GGA-PBE gives ordered In₀.₅Ga₀.₅S₀.₅Te₀.₅ (space group Pm, monoclinic) ((001)-plane biaxial strain: +2.4%, cell clamped out of plane) (remark: doubtful) a hole effective mass mh* harmonically averaged over directions of 1.415 mₑ.
GGA-PBE predicts that Al₂InN₃ (space group Cm, monoclinic) has a hole effective mass mh* harmonically averaged over directions of 0.578 mₑ.
LDA predicts that ordered ZrS₁.₅Se₀.₅ (space group P3m1, trigonal) has a hole effective mass mh* harmonically averaged over directions of 0.285 mₑ.
r2SCAN+D3(BJ) gives HfTiS4 (space group P3m1) a hole effective mass mh* harmonically averaged over directions of 0.698 mₑ, a G_Hill of 25.12 GPa, a Young's modulus E in the Hill approximation of 62.54 GPa, a stiffness matrix element C11 of 153.2 GPa and a stiffness matrix element C12 of 30.68 GPa.
GGA-PBE gives ScYSi₂O₇ (space group C2, monoclinic) ((001) in-plane biaxial strain of -0.75%) a hole effective mass mh* harmonically averaged over directions of 2.529 mₑ, a strain energy per atom of 1.076 meV atom⁻¹ and an average in-plane stress (tensile positive) of -1.650 GPa.
PBEsol+D3(BJ) gives ordered In₀.₅Al₀.₅P₀.₅As₀.₅ (space group Pmm2, orthorhombic) (+1% uniaxial deformation along [100]) a hole effective mass mh* harmonically averaged over directions of 0.177 mₑ.
GGA-PBEsol gives NaLiAg2In4S8 (space group C2) (+3% biaxial strain in the (001) plane) a hole effective mass mh* harmonically averaged over directions of 0.455 mₑ, a strain energy per atom of 9.404 meV atom⁻¹ and an average in-plane stress (tensile positive) of 2.097 GPa.
GGA-PBE gives CdPbSSe (space group R3m, rhombohedral) a hole effective mass mh* harmonically averaged over directions of 0.459 mₑ.
GFN1-xTB (tight binding) gives GeSi₁₃ (space group R3m, rhombohedral) ((0001) in-plane biaxial strain of -2%) (remark: doubtful: the gap is so narrow that the bands may be inverted) a hole effective mass mh* harmonically averaged over directions of 0.300 mₑ.
GGA-PBE predicts that alpha-Si₃N₄ ((0001) in-plane biaxial strain of -3%) has a hole effective mass mh* harmonically averaged over directions of 1.605 mₑ and an average in-plane stress (tensile positive) of -14.65 GPa.
TPSS gives GeSi₂N₄ (space group R3m, rhombohedral) a hole effective mass mh* harmonically averaged over directions of 0.864 mₑ.
In the lab, GeS (Pnma) shows a hole mass of 1.59 m_e (orthorhombic layered, along b, 77 K, ARPES). rev-vdW-DF2 predicts that alpha-GeS has a hole effective mass mh* harmonically averaged over directions of 0.522 mₑ.